HfTaIn4 (space group P4/mmm), +2% biaxial strain in the (001) plane
functional: MACE-MPA-0 (machine-learned potential)
remark: without LO-TO splitting
highest-frequency Γ mode without LO–TO splitting: 167 cm^-1

VWRhNi (space group Pmmm)
functional: DFT (LDA)
average volume per atom: 13 Å^3/atom

wolframite-type MgMoO4, pressurized to 6 GPa
functional: DFT-r2SCAN
longest Mo–neighbour distance in the first coordination sphere: 1.872 Å
volume change: -3.782 %

CaSn3PbS5 (space group Imm2)
functional: DFT-r2SCAN
effective mass of electrons: 0.22 m_e

TiNbIn (space group I4mm)
functional: rev-vdW-DF2
calculated band-gap energy: 0.0 eV

Ni3Al (space group Fm-3m)
functional: DFT (LDA)
average volume per atom: 11 Å^3/atom

ZrTiFeAl3 (space group R3m)
functional: DFT-r2SCAN
remark: doubtful
calculated band-gap energy: 0.0 eV

BaBTe3 (space group P1)
functional: DFT-PBEsol
remark: without LO-TO splitting
highest-frequency Γ mode without LO–TO splitting: 711 cm^-1

PbO2 (space group Pnnm), pressurized to 4.5 GPa
functional: DFT-HSE06
remark: doubtful
average volume per atom: 13 Å^3/atom
lab value: PbO2 (P42/mnm) at ambient pressure: volume 13.87 Å³/atom (diffraction)

SrRh2As2 (space group I4/mmm), +3.6% uniaxial strain along [001]
functional: DFT-PBEsol
density of states within about 0.2 eV of the Fermi energy: 0.529 states/eV per atom
strain energy: 3.654 meV/atom
uniaxial normal stress (compression negative): 1.896 GPa

TlSiTe3 (space group P-31m)
functional: DFT (LDA)
ΔHf: -0.1 eV atom⁻¹

Pb3Sn2HgTe6 (space group C2/m)
functional: DFT-PBEsol
Debye characteristic temperature from elastic data: 161.5 K

Cd6SeS3Te2 (space group C2)
functional: BEEF-vdW
orientationally averaged effective hole mass (harmonic average): 0.186 m_e
energy relative to the composition-weighted average of Cd3Se2Te and Cd3S2Te in their I-4m2 forms: 1.371 meV/atom

MgCu2SnTe4 (space group P-42m)
functional: DFT-PBEsol
remark: metallic, and in good metals electrons carry most of the heat; the lattice part leaves out scattering by electrons, so may be too high
minimum optical phonon frequency ω_min at the Γ point (imaginary modes negative): 44.29 cm^-1
directionally averaged lattice thermal conductivity κL at 300 K: 6.460 W/m·K
in-plane (⊥ c) lattice thermal conductivity at 300 K: 6.900 W/m·K
κL along the c axis at 300 K: 5.580 W/m·K
isotopically pure lattice thermal conductivity κ_pure at 300 K, averaged over x, y and z: 6.574 W/m·K

La2O2Se (space group I4/mmm)
functional: MS1
calculated band-gap energy: 3.0 eV

YFe2GeSi (space group I4mm)
functional: DFT (LDA)
net spin moment: 0.0 μ_B/atom